DFT results

Within LDA (VWN), La2Y2Ge2O (I4/mmm) is found to have an average DOS within approximately ±0.2 eV of the Fermi level of 0.993 states/eV per atom.

Within DFT (PBEsol), Pb2Si3C2Ge3 (R3m, rhombohedral) is found to have an average DOS within approximately ±0.2 eV of the Fermi level of 0.223 states/eV per atom.

AuCl3 (gold chloride) (P2_1/c, monoclinic) (+0.75% (001) biaxial strain) was studied in r2SCAN+D3(BJ), where its median of the optical transition energies equals 4.557 eV.

KAuCdS2 (potassium gold cadmium sulfide) (P2/c, monoclinic) (+1% [100] uniaxial strain, lateral dimensions fixed) was studied in r2SCANh, where its calculated energy gap equals 2.93 eV.

Sr2GeS3 (C2/c, monoclinic) was studied in hybrid DFT (HSE06), where its calculated minimum direct energy gap equals 3.220 eV and its median of the optical transition energies equals 5.622 eV.

Mn3Pt2Pd5 (P4/mmm) was studied in DFT (PBEsol), where its crystallographic density D_x equals 12.50 g/cm3, its mean nearest-neighbour distance equals 2.672 Å, its unit-cell parameter a equals 2.791 Å, its unit-cell parameter c equals 18.53 Å and its mean bond length between the Mn site and its 12 nearest neighbours equals 2.698 Å.

PbLaN (P4/nmm) was studied in DFT (PBEsol), where its formation energy from the elements equals -0.76 eV per atom.

Pd5SnAs2 (palladium tin arsenide) (Immm, orthorhombic) was studied in DFT (r2SCAN), where its average DOS within approximately ±0.2 eV of the Fermi level equals 0.472 states/eV per atom.

Within DFT-LDA, intermetallic PtCu (Pmmn, orthorhombic) is found to have an average DOS within approximately ±0.2 eV of the Fermi level of 0.529 states/eV per atom and an avg. Fermi velocity v_F of 5.510 10⁵ m/s.

montroydite (HgO) (Pnma) was studied in optB88-vdW (remark: doubtful: it relaxed to a cell whose proportions differ from the given one's by over 8%), where its volume equals 14.9 Å3/atom. In the lab, it shows a volume of 16.07 Å³/atom (diffraction).

Within r2SCAN+rVV10, GaNbF8 (gallium niobium fluoride) (Cmmm, orthorhombic) is found to have a volume of 12.1 Å3/atom.

Within DFT (PBEsol), intermetallic Zr2Ta2NbCo (C2/m, monoclinic) (+2% [001] uniaxial strain, lateral dimensions fixed) is found to have a calculated energy gap of 0.00 eV.

Ge3Sc2Se3Te3 (R3m) was studied in r2SCAN+rVV10, where its volume equals 26.7 Å3/atom.

GeInSbTe4 (Cm, monoclinic) was studied in rev-vdW-DF2, where its formation energy from the elements equals -0.16 eV per atom.

NiTe2 (nickel telluride) (P6_3/mmc, hexagonal) was studied in PBEsol+DMFT, where its largest screened d-shell local moment in the paramagnetic phase equals 0.067 Bohr magnetons, its largest instantaneous d-shell magnetic moment equals 0.991 Bohr magnetons and its quasiparticle mass renormalization equals 1.182.

Within DFT (PBEsol), Er3PbB (Pm-3m) is found to have a formation energy from the elements of -0.38 eV per atom.

Within MS2, SrCuSeF (P4/nmm, tetragonal) (-0.75% (001) biaxial strain) is found to have a median of the optical transition energies of 5.812 eV.

Within hybrid DFT (HSE06), Rb2KAs (rubidium potassium arsenide) (P6_3/mmc, hexagonal) is found to have a formation energy from the elements of -0.33 eV per atom.

Within DFT (PBEsol), intermetallic Ir8Ni3 (C2/m, monoclinic) (at 2.5 gigapascals) is found to have an average DOS within approximately ±0.4 eV of the Fermi level of 1.165 states/eV per atom.

UFe4C4 (uranium iron carbide) (I4/m, tetragonal) was studied in DFT (r2SCAN) (remark: doubtful), where its minimum optical phonon frequency ω_min at the Γ point (imaginary modes negative) equals 130.0 1/cm.

Within DFT (r2SCAN), intermetallic Zr2TiMg3 (P4/mmm, tetragonal) is found to have a calculated energy gap of 0.00 eV.

MoTi2C (molybdenum titanium carbide) (Cmcm, orthorhombic) was studied in SG4, where its average DOS within approximately ±0.2 eV of the Fermi level equals 0.707 states/eV per atom.

Within DFT-LDA, Sr2ScAuO6 (Fm-3m) (at 6 GPa) (remark: doubtful) is found to have an effective mass of electrons of 0.51 mₑ.

GaAl5P4Sb2 (Cm, monoclinic) was studied in DFT-LDA, where its calculated minimum direct energy gap equals 0.583 eV.